Computed values

According to DFT (PBEsol), calcite lutetium borate (R3̄c) has a theoretical smallest direct gap of 5.380 eV.
According to DFT (PBEsol), GeO2 (I41/amd) has a theoretical smallest direct gap of 2.289 eV. Experimentally, GeO2 (rutile, P42/mnm) has a band gap of 4.68 eV (10 K, optical absorption).
At the HSE06@PBE level, InGaP₂ (P3m1) (at p = 6 GPa) shows a theoretical smallest direct gap of 1.757 eV. In experiments on InGaP2 (alloy, F-43m) at ambient pressure, the band gap is 1.9 eV (295 K).
According to HSE06 hybrid DFT, zinc-blende SiGe (+2.4% equibiaxial strain in (110)) has a theoretical smallest direct gap of 1.503 eV.
At the GW (G0W0@PBE) level, CsKHCl (P4mm) (+2.4% uniaxial strain along [001]) shows a theoretical smallest direct gap of 5.599 eV.
According to HSE06@PBE, zirconium silicate (P6₃mc) has a theoretical smallest direct gap of 6.486 eV.
According to GW (G0W0@PBE), Pb2SnTiO6 (R3m) (+2% biaxial strain in the (0001) plane) has a theoretical smallest direct gap of 3.539 eV.
At the HSE06@PBE level, InAl₅As₆ (Pmm2) (cell parameters taken from GaAl₅As₆) shows a theoretical smallest direct gap of 1.849 eV.
At the HSE06@PBE level, lithium nitrate (R3̄c) (uniaxially strained by +1.5% along [112̄0]) shows a theoretical smallest direct gap of 5.555 eV.
According to HSE06@PBE, SrCaZr₂O₆ (I4̄2m) (+2% [001] uniaxial strain, lateral dimensions fixed) has a theoretical smallest direct gap of 5.646 eV.
According to HSE06@PBE, Y₃C₂Br (P3̄m1) (+1.5% equibiaxial strain in (0001)) has a theoretical smallest direct gap of 0.922 eV.
At the HSE06 hybrid DFT level, hafnium oxysulfide (P2₁3) shows a theoretical smallest direct gap of 4.729 eV.